Formula & Space group & System & Functional & Remark & Result & observed \\
\hline
ordered NiGe$_{0.25}$Si$_{0.75}$ & R3 & - & PET-OMat-S (machine-learned potential) & - & elastic stiffness constant C$_{44}$ 25.09 GPa; ν (Hill average) 0.400; longitudinal acoustic velocity (polycrystalline average) 5.532 km s⁻¹; transverse sound velocity v$_t$ of the polycrystalline aggregate 2.257 km s⁻¹; Debye temperature from elastic wave velocities 333.4 K & - \\
PbNiCl4 & C2/m & -3% biaxial strain in the (100) plane & rev-vdW-DF2 & - & largest on-site spin moment 1.437 μB; E(ε) − E(0) 10.82 meV per atom; average in-plane normal stress (+ tensile, − compressive) -2.308 GPa & - \\
ScInO3 & R32 & +3% biaxial strain in the (0001) plane & optB86b-vdW & - & calculated electronic band gap 2.54 eV & - \\
Mg3Hf2O7 & Cmc21 & - & LAK & - & calculated direct band gap 5.509 eV & - \\
MoSi$_2$C$_3$ & Imm2 & ε_[100] = -1.5%, uniaxial & DFT-r2SCAN & - & electronic density of states near the Fermi level (within about 0.2 eV) 0.337 states/eV per atom & - \\
VZn2Al & P4/mmm & -2% biaxial strain in the (100) plane & PET-MAD-S 1.6 (machine-learned potential) & - & volume per atom 13.4 A^3/atom & - \\
tin fluoride SnF$_2$ & P4$_1$2$_1$2 & +1% isotropic strain within the (110) plane & DFT-r2SCAN & - & mean electronic dielectric constant ε$_∞$ 3.030; directionally averaged long-wavelength refractive index 1.741 & - \\
CoNiB2 & P21/m & -0.8% uniaxial strain along [001] & DFT-PBEsol & - & maximum first-shell Ni–neighbour separation r$_{max}$ 2.164 Å; mean lateral strain ε$_{lat}$ 0.240 % & - \\
La$_2$Mn$_2$O$_3$Se$_2$ & I4/mmm & ε_[100] = -2%, uniaxial & DFT-r2SCAN & - & largest on-site spin moment 3.924 μB; E(ε) − E(0) 3.113 meV per atom; axial stress under uniaxial loading (tensile positive) -2.804 GPa & unstrained La2Mn2O3Se2 (tetragonal layered, I4/mmm): ordered moment = 4.5 μB (for Mn, neutron powder diffraction) \\
AlB2-type CaSi$_2$ & - & - & DFT-r2SCAN & - & electronic density of states near the Fermi level (within about 0.2 eV) 0.502 states/eV per atom & - \\
indium aluminum phosphide In$_5$AlP$_6$ & P$\bar{4}$m2 & ε_[001] = +1.2%, uniaxial & WC & - & harmonic mean of the directional hole effective masses 0.140 m0 & - \\
PdNi7Ge7Si & Pm & +1.6% biaxial strain in the (001) plane & DFT-PBE & - & volume per atom 14.1 A^3/atom & - \\
MgIn2HfO6 & P-3m1 & - & PET-MAD-S 1.6 (machine-learned potential) & - & volume per atom 12.7 A^3/atom & - \\
Sb$_2$Te$_3$ & R$\bar{3}$m & - & DFT (LDA) & - & elastic stiffness constant C$_{44}$ 42.78 GPa; ν (Hill average) 0.249 & - \\
ordered AlTe$_{0.5}$Se$_{0.5}$ & R3m & - & PBE+D3(BJ) & - & mass density 3.946 g/cm³; average nearest-neighbor distance 2.548 Å; a 3.901 Å; c-axis length 24.96 Å; average of the 4 shortest interatomic distances from the Al site 2.564 Å & - \\
wurtzite CuCl & P63mc & -1% uniaxial strain along [1-100] & PET-OMat-S+D3(BJ) (machine-learned potential) & - & E(ε) − E(0) 0.136 meV per atom; axial stress under uniaxial loading (tensile positive) -0.222 GPa & - \\
Mg$_2$AsF & R$\bar{3}$m & under an applied pressure of 10 GPa & DFT-PBEsol & - & volume per atom 14.4 A^3/atom & - \\
Li$_2$PbPBi & P4mm & - & DFT-PBEsol & doubtful & a 3.728 Å; c-axis length 8.553 Å; average of the 5 shortest interatomic distances from the Bi site 3.069 Å & - \\
zirconium aluminum carbide Zr$_5$Al$_2$C$_3$ & R$\bar{3}$m & - & DFT-PBE & doubtful: it includes the strain energy of another functional's geometry & E$_{form}$ -0.76 eV/atom & - \\
Co-Ni-Al compound CoNiAl$_2$ & Pmn2$_1$ & - & PW91 & - & calculated electronic band gap 0.00 eV & - \\
ordered Ge$_{0.25}$Si$_{0.75}$O$_2$ & C2/m & ε_[001] = +2%, uniaxial & DFT-r2SCAN & - & m$_e$* 0.47 m0 & - \\
ordered Y$_3$In$_{0.5}$Al$_{0.5}$N$_4$ & P$\bar{4}$2m & - & DFT-PBEsol & - & calculated direct band gap 0.630 eV & - \\
K2NaNi2O4 & C2/c & - & PBE+U & - & largest on-site spin moment 1.730 μB & - \\
rhodium platinum oxide RhPtO$_4$ & Pmmm & - & SevenNet-0 (machine-learned potential) & - & volume per atom 11.2 A^3/atom & - \\